DFT results

PBEsol predicts that KNbO3 (C2/m) has a calculated smallest direct gap of 3.738 eV.

As measured, unstrained RbCl (NaCl structure, Fm-3m) has a band gap of 8.5 eV. HSE06@PBE gives B2 rubidium chloride (+2.4% biaxial (110) strain at constant perpendicular cell length) a calculated smallest direct gap of 6.282 eV.

HSE06 gives rhombohedral GaCdInO₄ (No. 160) (at a pressure of 7.5 GPa) a calculated smallest direct gap of 2.412 eV.

Experiment gives MgZnO2 (alloy, P63mc) a band gap of 4.5 eV (film). GLLB-SC predicts that MgZnO2 (Pmn21) (+1.6% biaxial strain in the (001) plane) has a calculated smallest direct gap of 4.017 eV.

HSE06 predicts that rhombohedral YSc₂AlN₄ (No. 160) has a calculated smallest direct gap of 2.451 eV.

When unstrained CuGaO2 (Pna21) is measured, the band gap is 1.47 eV (powder, diffuse reflectance absorption edge). GW (G₀W₀@PBE) predicts that 2H-copper gallium oxide (-1.5% equibiaxial strain in (0001)) has a calculated smallest direct gap of 2.725 eV.

HSE06 gives a freestanding sheet of indium monoselenide (InSe) a calculated smallest direct gap of 2.887 eV.

HSE06 gives orthorhombic AlB₃N₄ (No. 25) (at a pressure of 4 GPa) a calculated smallest direct gap of 4.087 eV.

HSE06@PBE gives LiInSeTe (I212121) (+1.5% biaxial strain in the (001) plane, other dimensions held) a calculated smallest direct gap of 2.076 eV.

As measured, CdSnO3 (Pnma) has an optical gap of 3.0 eV (at an unstated temperature). PBE+D3(BJ) gives rhombohedral cadmium metastannate (CdSnO₃) (No. 155) a calculated smallest direct gap of 0.692 eV.

r2SCAN gives orthorhombic Al₄SnSiO₁₀ (No. 38) a calculated smallest direct gap of 4.483 eV.

HSE06 predicts that monoclinic LuScTa₂O₈ (No. 3) has a calculated smallest direct gap of 5.668 eV.

PW91 predicts that cubic Na₃CuCl₄ (No. 215) has a calculated smallest direct gap of 2.012 eV.

HSEsol predicts that trigonal Zr₂SSe₃ (No. 156) has a calculated smallest direct gap of 1.576 eV.

In experiments on unstrained AlN (2H, P63mc), the band gap is 6.2 eV (direct). GW (G₀W₀@PBE) predicts that w-aluminum nitride (uniaxial strain ε = -0.5% along [11̄00]) has a calculated smallest direct gap of 5.690 eV.

r2SCAN predicts that orthorhombic AsTaO₄ (No. 65) has a calculated smallest direct gap of 1.300 eV.

HSE06@PBE predicts that hexagonal InGaSSe (No. 187) (+2% biaxial (0001) strain at constant perpendicular cell length) has a calculated smallest direct gap of 0.951 eV.

PBE0@PBE predicts that CdZnSn2O6 (R3) (+1% biaxial strain in the (0001) plane, other dimensions held) has a calculated smallest direct gap of 3.577 eV.

AM05 predicts that monoclinic GeSi₂N₄ (No. 6) (at a pressure of 10 GPa) has a calculated smallest direct gap of 4.219 eV.

Experimentally, unstrained SiO2 (P42/mnm) has an optical gap of 8.75 eV (single crystal, 290 K, optical absorption threshold). HSE06@PBE predicts that SiO2 (P6222) (+2% biaxial strain in the (0001) plane) has a calculated smallest direct gap of 7.604 eV.

Experimentally, unstrained WMoSe4 (alloy, P63/mmc) has a smallest direct gap of 1.56 eV (optical absorption at room temperature). HSEsol predicts that WMoSe4 (Pmmn) (+1% biaxial strain in the (010) plane) has a calculated smallest direct gap of 1.647 eV.

HSE06@PBE predicts that orthorhombic Sn₂SbNbO₆ (No. 25) has a calculated smallest direct gap of 2.141 eV.

Experimentally, unstrained SnS2 (P-3m1) has a smallest direct gap of 2.88 eV (optical measurement). HSE06@PBE predicts that 2H-tin disulfide (No. 164) (-2.4% equibiaxial strain in (0001)) has a calculated smallest direct gap of 2.705 eV.

PBE+D3 predicts that a freestanding sheet of gallium selenide (GaSe) has a calculated smallest direct gap of 1.964 eV.